| Compound | Space group | experiment | Method | Heat of formation [eV/atom] |
|---|---|---|---|---|
| Sr₂CrOsO₆ | Fm-3m | - | r2SCAN+U | -2.47 |
| U₃Si₂ | P4/mbm | formation enthalpy = -166 kJ/mol (give or take 0.032, by high-temperature drop calorimetry) | r²SCAN | -0.27 |
| Si₂C₂O | R-3m | - | GGA-PBE | -0.73 |
| FeThBr₆ | P-1 | - | r2SCAN+U | -1.49 |
| Lu2WO6 | P312 | - | r²SCAN | -3.17 |
| Na3Fe4S6 | Cm | - | r²SCAN | -0.81 |
| LiBaSeF | P4/nmm | - | r2SCANh | -2.78 |
| NaSrCu2P2 | P63/mmc | - | r²SCAN | -0.66 |